Calculated properties

ZrO2 (P42/nmc), window: 120 400
functional: HSE
HSE06 frequency of the most intense Raman mode in the 120–400 cm⁻¹ range: 293 cm^-1
HSE06 Raman efficiency of the most intense line between 120 and 400 cm⁻¹: 250.9 10⁻⁹ per cm and steradian
HSE06 differential Raman cross section per unit volume summed over all non-LO lines between 120 and 400 cm⁻¹: 331.7 10⁻⁹ per cm and steradian
area of the dominant Raman band in the 120–400 cm⁻¹ window normalised to the whole-spectrum area, from the HSE06 hybrid functional: 48 %
ω_max(Γ) in HSE06 without LO-TO splitting: 660 cm^-1
experiment: highest zone-centre phonon 648 cm⁻¹ (tetragonal, powder, Raman spectroscopy)

NaThSb2 (Pbcm)
functional: r²SCAN
r.m.s. velocity on the Fermi surface: 4.72 10⁵ m/s
plasma frequency for light polarized along a: 1.19 eV
ω_p,b: 1.31 eV
plasma frequency for light polarized along c: 4.63 eV
r2SCAN plasma frequency anisotropy ω_p,max/ω_p,mid: 3.5